## Ru2MoGa in Fm-3m
DFT (r2SCAN) results
volumetric mass density: 10.79 g cm⁻³
cohesive energy: 5.44 eV atom⁻¹
D(E_F): 0.545 per eV per atom

## V2MoP in P42/mmc
DFT (r2SCAN) results
magnetization M: 0.0 Bohr magnetons per atom

## Ti3PdN in I4/mcm
r²SCAN+rVV10 results
current spin polarization (I_maj − I_min)/(I_maj + I_min): 0.0 %
square root of the Fermi-surface average of v_F²: 2.60 10⁵ m/s
smallest principal plasma frequency: 1.95 eV
resistivity–MFP product: 23.1 10⁻¹⁶ Ω m²
best-axis ρλ product: 15.9 10⁻¹⁶ Ω m²
resistivity–mean free path product along the least favorable axis: 29.8 10⁻¹⁶ Ω m²

## RbCu4PoS2 in R-3m
DFT (r2SCAN) results
volumetric mass density: 6.22 g cm⁻³
energy above the lowest-energy combination of other phases: 105 meV/atom
cohesive energy: 3.40 eV atom⁻¹
D(E_F): 0.35 per eV per atom

## TiWSb2O8 in P1
an optimally tuned hybrid with spin-orbit coupling results
calculated band gap: 3.4 eV

## LiBaP in P63/mmc
a calculation of effective masses (r²SCAN on HSE06's structure, without spin-orbit coupling) results
average effective mass of holes: 0.61 mₑ
DOS effective mass of electrons m_de: 1.29 mₑ
effective electron mass m_n* in the direction of lowest mass: 0.40 mₑ
largest principal value of the conduction-band effective mass tensor: 0.63 mₑ
splitting between the lowest and next conduction bands at the conduction band minimum: 0.32 eV
valence-band DOS effective mass: 0.87 mₑ

## ordered Sn0.5Ge0.5I2 in P21, temperature: 300, doping: 20
scattering in proportion to the density of states in r²SCAN with spin-orbit coupling results
thermoelectric power for 10²⁰ electrons/cm³ at 300 K assuming a relaxation time inversely proportional to the density of states: -179 μV/K
S (p = 10²⁰ cm⁻³, T = 300 K, τ⁻¹ ∝ DOS): 121 μV/K

## BaPdS2 in Cmcm
r²SCAN+rVV10 results
calculated Kane energy at the minimum direct band gap: 0.00 eV

## LuTiTaO6 in P3
HSE06, of the electrons alone, at long wavelengths results
birefringence Δn: 0.245
refractive index n: 2.083

## Tl2Pb2Te3 in R-3m
r²SCAN with spin-orbit coupling results
signed inversion gap at the r2SCAN level (positive if normal, negative if inverted): 0.09 eV

## Ba3Br4Cl2 in Amm2, temperature: 300
Boltzmann equation in PET-MAD, on a structure that the potential relaxed and DFT didn't results
relative coherence contribution to the lattice thermal conductivity at 300 K (BTE, machine-learned potential): 19 %
four-phonon scattering fraction for heat-carrying phonons at 300 K (BTE, MLIP): 16 %
phonon mean free path at 50% cumulative lattice thermal conductivity at 300 K (BTE, machine-learning potential): 8.0 nm

## Cs2Ta3TcO12 in R3m
at 0 K, r²SCAN results
largest clamped electro-optic coefficient: 28.84 pm/V
maximum n³r (clamped): 329.3 pm/V
maximum ratio of clamped n³r to the dielectric constant in the field direction: 9.93 pm/V

## YbPdH3 in Pm-3m
DFT (r2SCAN) results
ΔE_f: -0.6 eV atom⁻¹

## RbTlCl2 in R-3m
r²SCAN+rVV10 results
calculated minimum direct energy gap: 4.02 eV

## Ga5Cr3O12 in I213
r²SCAN+U results
maximum local magnetic moment: 2.44 Bohr magnetons
magnetization: 0.53 T
lowest energy among non-FM spin configurations, referenced to FM: 5 meV per magnetic atom

## CsRbO2 in Pmmn
G0W0 from r²SCAN results
lowest direct QP gap from one-shot GW starting from r2SCAN: 4.09 eV
offset of the smallest direct gap above the band gap in G0W0 starting from r2SCAN: 0.06 eV

## CaAlSiH in P3m1
DFT (r2SCAN) results
cell volume per atom: 17 Å³/atom

## BaSnF6 in R-3
DFT (r2SCAN) results
volumetric mass density: 5.26 g cm⁻³
energy above the lowest-energy combination of other phases: -105 meV/atom
cohesive energy: 4.69 eV atom⁻¹

## NaCrSe2 in R-3m
r²SCAN+rVV10 results
ΔE_f: -1.1 eV atom⁻¹

## alpha-PbO2-type GeO2
DFT (r2SCAN) results
static ε_r: 13
observed: GeO2 (P42/mnm): static permittivity 14.5 (single crystal, in the basal plane, infrared reflectance)

## RbCuBr2 in P42/m
r²SCAN+rVV10 results
volumetric mass density: 3.39 g cm⁻³
energy above the lowest-energy combination of other phases: 43 meV/atom
cohesive energy: 3.11 eV atom⁻¹

## Ta3H2S6 in Cmcm
optB86b-vdW results
volumetric mass density: 6.83 g cm⁻³
energy above the lowest-energy combination of other phases: -13 meV/atom
D(E_F): 0.17 per eV per atom

## NaTaN2 in R-3m
r²SCAN+rVV10 results
lowest optical phonon frequency: -19 cm-1
highest Γ-point phonon frequency including LO–TO splitting: 683 cm-1

## Na3Al(PO4)2 in R3
DFT-PBEsol results
optical dielectric constant: 2.61
lowest zone-center optical phonon frequency: 35 cm-1
highest Γ-point phonon frequency including LO–TO splitting: 1221 cm-1
polar coupling factor 1/ε(∞) − 1/ε(0): 0.268

## AgAlO2 in I-42d
DFT (r2SCAN) results
magnetization M: 0.0 Bohr magnetons per atom

## KCu2TaS4 in Ama2
hybrid DFT (HSE06) results
calculated minimum direct energy gap: 3.04 eV

## BaBeF4 in I41/amd
r²SCAN+rVV10 results
magnetization M: 0.0 Bohr magnetons per atom

## Co3B in Pnma
DFT (r2SCAN) results
magnetization M: 1.1 Bohr magnetons per atom
observed: saturation moment per atom 0.833 μB (Fe3C type)

## 2H-LiNbSe2
DFT (r2SCAN) results
electron effective mass: 0.57 mₑ

## OsIr3Al4 in Im-3m
DFT (r2SCAN) results
ΔE_f: -1.0 eV atom⁻¹

## KGeCl3 in R-3
r²SCAN+rVV10 results
remark: with a line 100% as strong at 290 cm⁻¹
wavenumber of the most intense Raman band: 113 cm-1

## CuS in P-6m2
DFT (r2SCAN) results
magnetization M: 0.0 Bohr magnetons per atom